First-principles data

Ta₂O₅ (Pmmn, no. 59), +0.5% biaxial strain in the (100) plane by PBEsol -> lattice constant a 3.829 Å, lattice constant b 13.08 Å, lattice constant c 3.886 Å, density 7.540 g/cm³, mean distance to the nearest neighbour 1.922 Å, shortest distance from O to its first shell of neighbours 1.893 Å; vs experimental value: unstrained Ta2O5 (orthorhombic): density 8 g/cm³
rhombohedral Al₄C₃, -2% uniaxial strain along [0001] by optB88-vdW -> computed smallest direct gap 2.047 eV
ZrSnPtSe6 (R3) by HSE06@PBE -> computed band gap 1.14 eV
Ni₇CoSi₄ (P3̄m1, no. 164), at 15 GPa by MACE-MPA-0 (machine-learned potential) -> volume 10.2 Å³/atom
Ti₂LaKO₆ (Amm2, no. 38) by PBE0 -> computed smallest direct gap 4.362 eV
Nb₄CN₂ (I4/mmm, no. 139), -0.75% biaxial strain in the (001) plane by PET-OMAD-S (machine-learned potential) -> volume 11.8 Å³/atom
ZnNiLa₂Sb₄ (P4̄m2, no. 115), at 2 GPa by PBEsol -> volume 23.4 Å³/atom
Cd₄Mg₂S₃Se₃ (P3m1, no. 156), at 6 GPa by WC -> hole mass (harmonic mean over directions) 0.375 m_e
SnZrV₂H₂ (Pmm2, no. 25) by PET-OMat-S (machine-learned potential) (remark: doubtful) -> lowest optical phonon at the zone centre (negative if imaginary) 99.65 cm⁻¹
Y₂LiNaS₄ (Cm, no. 8) by LDA -> mean electron mass 0.48 m_e
GeSi₂ (P3̄m1, no. 164) by r2SCAN -> volume 21.0 Å³/atom
GeSi3 (P-4m2) by PBE -> volume 21.6 Å³/atom
Cu3TeS3Cl (R3m), +1.6% biaxial strain in the (0001) plane by HSE06 -> computed smallest direct gap 1.809 eV
Ge₂SSe (R3̄m, no. 166) by TPSS -> volume 20.5 Å³/atom
CrInAg₂F₇ (Imma, no. 74) by PBE+U -> largest spin moment on one atom 3.660 μB
ZnHg₂S₂Se (P3m1, no. 156), -1% uniaxial strain along [1-100] by Stillinger-Weber (force field) -> lowest optical phonon at the zone centre (negative if imaginary) 45.41 cm⁻¹
Na2PbSnO4 (P-6m2) by SevenNet-l3i5 (machine-learned potential) -> lowest optical phonon at the zone centre (negative if imaginary) 55.49 cm⁻¹
HfB₂ (P6/mmm, no. 191), on the lattice of NbB2 by PBEsol -> density of states within about 0.2 eV of the Fermi level 0.099 states/eV per atom
3R-MoS₂ (R3m, no. 160) by r2SCAN+rVV10 -> volume 18.0 Å³/atom; vs experimental value: volume 17.68 Å³/atom (diffraction)
AlGa₂ScN₄ (P3m1, no. 156) by WC -> energy of formation -1.01 eV/atom
HfZr3O8 (I-42m) by PBE -> energy of formation -3.48 eV/atom
Al₂In₄As₅Sb (Cm, no. 8), -1% biaxial strain in the (100) plane by r2SCAN -> energy relative to the unstrained cell 2.103 meV/atom, mean in-plane stress, positive in tension -1.226 GPa
SrBa₃Si₈ (R32, no. 155) by PBEsol -> lattice constant a 9.341 Å, lattice constant c 11.52 Å, density 4.146 g/cm³, mean distance to the nearest neighbour 2.709 Å, shortest distance from Sr to its first shell of neighbours 3.288 Å, longest distance from Sr to its first shell of neighbours 3.323 Å
Fe3PtNi8 (Pmmm), -3% biaxial strain in the (001) plane by PBEsol -> lattice constant a 3.436 Å, lattice constant b 3.439 Å, lattice constant c 10.92 Å, density 10.71 g/cm³, mean distance to the nearest neighbour 2.431 Å, shortest distance from Pt to its first shell of neighbours 2.431 Å